At the HSE06 level, a neutral Tl-on-Rb antisite defect in RbTlTe (space group Pnma) (24-atom simulation cell) shows a computed maximum gap around the Fermi energy of 1.704 eV and a computed E_LUMO − E_HOMO of 1.704 eV.
According to HSE06@PBE, Al5NP4(100) surface (space group Imm2) (3.7 Å thick film) has a VBM depth below vacuum of 6.4 eV.
At the PET-OMat-S (machine-learned potential) level, HfTiGe2 (space group Amm2) shows a volume of 18 Å^3/atom.
According to PBE, a P-on-Si substitution in SiC (space group R-3m) (1 out of 14) has a ΔE_sub of 0.8 eV.
According to PW91, a neutral Ba-site vacancy in tetragonal perovskite BaTiO3 (30-atom simulation cell) (remark: doubtful) has a M_tot per cell of 0.407 μ_B and a largest atomic spin magnetic moment of 0.051 μ_B.
At the PBE level, BaSr2Sc2S6 (space group I4mm) shows a conduction-band effective mass of 1.04 m₀.
According to r2SCAN+rVV10, neutral interstitial Ge in trigonal Ge2Bi2Te5 (relative to the pure elements, supercell of 36 atoms) has a formation enthalpy of 2.1 eV.
At the PET-OMat-S (machine-learned potential) level, a neutral N-on-Ga antisite defect in GaAl2N3 (space group Cmc2_1) (relative to the pure elements, supercell of 24 atoms) shows a formation enthalpy of 7.0 eV.
At the Stillinger-Weber (force field) level, a sheet of Mo3WSe6Te2 shows an E_mix (reference: W2Se3Te and Mo2Se3Te sheets of the same type) of -12.28 meV atom⁻¹.
According to PET-OMat-S (machine-learned potential), Nb2AsP (space group Imm2) has a B_0 of 172 GPa.
According to PBE, TaNb3O8(010) surface (space group Cmmm) (10.5 Å thick film) has an average nearest-neighbour interatomic distance of 1.973 Å, a vertical distance between the film's topmost and bottommost nuclei of 9.593 Å and a minimum atomic pair distance r_min of 1.859 Å.
At the r2SCAN+D4 level, BeZn2SSe2(11-20) surface (space group P3m1) (3.8 Å thick film) shows a VBM depth below vacuum of 6.4 eV.
At the WC level, AlBAsSb (space group R3m) shows a computed electronic band gap of 0.0 eV.
According to PBE+D3(BJ), Ga2SeS (space group R3m) has a lattice parameter a of 3.682 Å and a length of lattice vector c of 23.43 Å.
At the PBEsol level, the (11-20) surface of Na3N (space group P6/mmm) (6.6 Å film) shows an average nearest-neighbour interatomic distance of 2.340 Å, a vertical distance between the film's topmost and bottommost nuclei of 5.021 Å and a minimum atomic pair distance r_min of 2.301 Å.
According to r2SCAN, ferroelectric NaNO2(010) surface (8.2 Å thick film) has a VBM depth below vacuum of 6.5 eV.
According to r2SCAN, a Sb-on-Sn substitution (site 6 of 6) in Sn3Ge5 (space group Pm) (16.7% Sb-doped) has a density of states N(E) averaged over approximately E_F ± 0.4 eV of 0.245 states/eV per atom.
According to PBE, CdSnSbBi (space group R3m) has a density of states N(E) averaged over approximately E_F ± 0.4 eV of 0.192 states/eV per atom.
According to optB88-vdW, 3R-TaS2 (space group R3m) has a volume of 20 Å^3/atom. In experiments on TaS2 (Fmm2), the volume is 35.06 Å³/atom (diffraction).
According to HSE06@PBE, a sheet of CdSnCl4 (space group C2/m) (1L) has a computed minimum direct band gap of 4.396 eV.
At the LDA level, the (100) surface of Pb2SSe (space group Pmn21) (4.3 Å film) shows a VBM depth below vacuum of 5.0 eV.
According to PET-OMat-S (machine-learned potential), Cl substituting for S (site 1 of 6) in HgZnS2 (space group P3m1) (1 in 18) has a ΔE_sub of -0.7 eV.
According to rev-vdW-DF2, a sheet of In2Te5 (space group Cmc21) (1 layer) has an E_vac − E_CBM of 4.1 eV.
According to MACE-MPA-0 (machine-learned potential), MgCd4ZnS6 (space group Pm) has an elastic Debye temperature θ_D of 237.3 K.